Calculated properties

| Formula | Symmetry | System | Method | Remark | Result | observed |
|---|---|---|---|---|---|---|
| rhombohedral CuScS2 | R-3m | - | HSE06 hybrid DFT | - | calculated direct band gap 3.215 eV | CuScS2 (P3m1): smallest direct gap 2.3 eV (optical absorption) |
| cubic AgCo4Nb | F-43m | - | DFT (PBEsol) | - | total magnetic moment per atom 0.5 μB per atom | - |
| Mg4Zn3O7 | I4/mmm | - | PET-OMAD-S (machine-learned potential) | without LO-TO splitting | maximum zone-center phonon frequency (no LO-TO splitting) 627 1/cm | - |
| cubic MnVNb2 | Fm-3m | - | HSE06 hybrid DFT | doubtful: a missing or small moment may come from starting with too little spin, or none | E_form 0.4 eV atom⁻¹ | - |
| tetragonal HgZr2Mg2 | I4/mmm | - | HSE12 | - | mean density of states in a window of roughly ±0.2 eV centred on EF 0.632 states/eV per atom; VRH shear modulus G 28.64 GPa; isotropic Young's modulus in the Voigt–Reuss–Hill (VRH) scheme 75.69 GPa; C11 88.62 GPa; C12 72.82 GPa; C13 58.52 GPa | - |
| rhombohedral NbAg3Se3Te | R3m | - | HISS | - | calculated direct band gap 2.700 eV | - |
| cubic NbK3S4 | I-43m | - | AM05 | - | me* 1.06 m_0 | - |
| orthorhombic Mg4TeS2Se | Pmm2 | - | DFT (PBEsol) | - | cell volume per atom 26 Å³/atom | - |
| Mg4STe3 | Cm | +2% biaxial strain in the (001) plane | DFT-LDA | - | calculated direct band gap 1.785 eV | - |
| tetragonal Rb4OBrI | I4mm | - | SevenNet-0 (machine-learned potential) | - | E_form -1.4 eV atom⁻¹ | - |
| K2GeCl6 | I4/m | - | N12 | - | calculated direct band gap 2.111 eV | - |
| orthorhombic Sn2CrTiO8 | Immm | - | SCAN | - | calculated electronic band gap 0.3 eV | - |